First-principles data

Formula & Symmetry & System & Method & Remark & Result & experimental value \\
\hline
PbHfS3 & Pnma, no. 62 & under uniaxial strain of -1% in the [010] direction & DFT-PBE & - & average volume per atom 24.9 Å³ per atom & unstrained PbHfS3 (Pnma): volume = 23.40 Å³/atom (diffraction) \\
FeB4 & Pnnm, no. 58 & at a pressure of 7.5 GPa & DFT (LDA) & - & average DOS within approximately ±0.2 eV of the Fermi level 0.326 states/eV per atom & - \\
Ta3Mo5 & Pmmm, no. 47 & biaxial ε∥ = +3%, (010) plane & DFT-PBEsol & - & average volume per atom 16.6 Å³ per atom & - \\
TaTiSi2 & Cmmm, no. 65 & ε_biax = -3% in the (001) plane, all other strains zero & PET-OMat-S (machine-learned potential) & without LO-TO splitting & highest Γ-point phonon frequency 412 cm⁻¹ & - \\
CrB-type YSi & Cmcm & +2.4% biaxial strain in the (100) plane, other dimensions held & DFT-PBE & - & average nearest-neighbor distance 2.773 Å; minimum first-shell distance around Si 2.558 Å; d_max from Si to its first coordination shell 2.558 Å & - \\
RbNaTa2O6 & P4/mmm & on the lattice of KNaTa2O6 & HSE06@PBE & - & calculated minimum direct band gap 4.124 eV & - \\
WTiO4 & Cmmm & +1% biaxial strain in the (010) plane & DFT-PBE & - & average DOS within approximately ±0.2 eV of the Fermi level 0.656 states/eV per atom; energy difference ΔE with respect to the unstrained lattice 3.771 meV/atom; half-trace of the in-plane stress tensor (compression negative) 5.631 GPa & - \\
Cu2InGaSe4 & I-42m & - & DFT-PBE & - & a 5.787 Å; c-axis lattice parameter 11.50 Å; calculated density 5.412 g/cc; average nearest-neighbor distance 2.471 Å; minimum first-shell distance around In 2.652 Å; d_max from In to its first coordination shell 2.652 Å & - \\
RuCo4Si10 & Immm, no. 71 & biaxial ε∥ = -0.75%, (001) plane & DFT-r2SCAN & - & average DOS within approximately ±0.4 eV of the Fermi level 0.386 states/eV per atom & - \\
Re2SSeTe2 & P3m1, no. 156 & - & PBE+D3(BJ) & - & average DOS within approximately ±0.2 eV of the Fermi level 0.775 states/eV per atom & - \\
BaAg2SnS4 & I222, no. 23 & - & DFT-r2SCAN & - & average volume per atom 25.4 Å³ per atom & volume = 24.78 Å³/atom (diffraction) \\
LiCl & P63/mmc, no. 194 & - & DFT-PBE & - & heat of formation -1.74 eV/atom & LiCl (Fm-3m): formation enthalpy = -408.5 kJ/mol (compiled standard enthalpy) \\
Ni9GaAl2 & P4/mmm, no. 123 & - & DFT (LDA) & - & a 3.486 Å; c-axis lattice parameter 10.46 Å; calculated density 8.514 g/cc; average nearest-neighbor distance 2.464 Å; minimum first-shell distance around Ga 2.465 Å; d_max from Ga to its first coordination shell 2.468 Å & - \\
HAuO2 & Pmn21, no. 31 & - & HSE06@PBE & - & calculated minimum direct band gap 3.466 eV & - \\
In2SbBr & - & 2D slab & DFT-PBEsol & doubtful & mh* (harmonic average over directions) 1.022 m0 & - \\
B2PAs & P-4m2 & - & DFT-r2SCAN & - & Voigt–Reuss–Hill shear modulus 154.3 GPa; Young's modulus E in the Hill approximation 348.2 GPa; elastic stiffness coefficient c11 376.9 GPa; elastic stiffness coefficient c12 20.92 GPa; elastic stiffness coefficient c13 71.22 GPa & - \\